Within MACE-MPA-0 (machine-learned potential), Ga2NbSbO8 in Cm is found to have a bulk modulus of 153 GPa.

wurtzite InSb was studied in r²SCAN, where its softest optical mode frequency at q = 0 (negative if unstable) equals 31.54 cm-1.

Within PBE, tetragonal Ni6TlAlN2 in P4/mmm, #123 is found to have a mean atomic volume of 11 Å³ per atom.

Within GFN1-xTB (tight binding), trigonal InGaP2 in P3m1, #156 (+2.4% biaxial strain in the (0001) plane) (remark: without LO-TO splitting) is found to have a highest phonon wavenumber at q = 0 (without LO–TO splitting) of 329 cm-1. Experimentally, unstrained InGaP2 (alloy, F-43m) has a highest zone-centre phonon of 372 cm⁻¹ (infrared transmission).

Within PBEsol, Sm2NbVO8 in I-4 is found to have a formation energy from the elements of -2.9 eV per atom.

Within PBEsol, stannite-type Cu2CoSiS4 (at 5 GPa) is found to have a N(E) within ~0.4 eV of EF of 0.417 states/eV per atom and a maximum local spin moment of 1.819 Bohr magnetons.

orthorhombic W4Ag in Fmmm, #69 (-1.2% biaxial strain in the (001) plane) was studied in MACE-MPA-0 (machine-learned potential), where its mean atomic volume equals 16 Å³ per atom.

Within PBEsol, w-AlN (-2.25% uniaxial strain along [11-20], other dimensions held) is found to have a strain energy of 6.934 meV atom⁻¹ and a uniaxial stress (+ tensile, − compressive) of -8.904 GPa.

CoNi2Ru in Cmmm was studied in PBE, where its formation energy from the elements equals 0.1 eV per atom.

rhombohedral HgCdTe2 in R3m, #160 was studied in PBE, where its mass density equals 6.498 g cm⁻³ and its mean NN distance equals 2.864 Å.

monoclinic CdAlGaS4 in P2, #3 (-1% uniaxial strain along [100]) was studied in PBE, where its strain energy equals 0.336 meV atom⁻¹ and its uniaxial stress (+ tensile, − compressive) equals -0.382 GPa.

orthorhombic TaIrCoNi in Pmmm, #47 was studied in PBE, where its calculated bandgap equals 0.0 eV.

rhombohedral Ru2CoPdSi8 in R3m, #160 (at 6 GPa) was studied in RPBE, where its calculated bandgap equals 0.0 eV.

Within PBE, trigonal Zn3STe2 in P3m1, #156 is found to have a hole conductivity effective mass (directional harmonic mean) of 0.176 m0, a modulus of rigidity (Hill average) of 23.64 GPa, a Young's modulus (Voigt–Reuss–Hill average) of 61.09 GPa, an elastic stiffness c11 of 83.47 GPa and an elastic stiffness c12 of 32.67 GPa.

Within PBEsol, InNbO2S2 in P21 (-1.6% biaxial strain in the (001) plane) is found to have a first-shell S bond distance (max.) of 3.141 Å and a lattice strain perpendicular to the (001) planes of 0.964 %.

Within PBEsol, trigonal In2PSb in P3m1, #156 is found to have a formation energy from the elements of -0.1 eV per atom.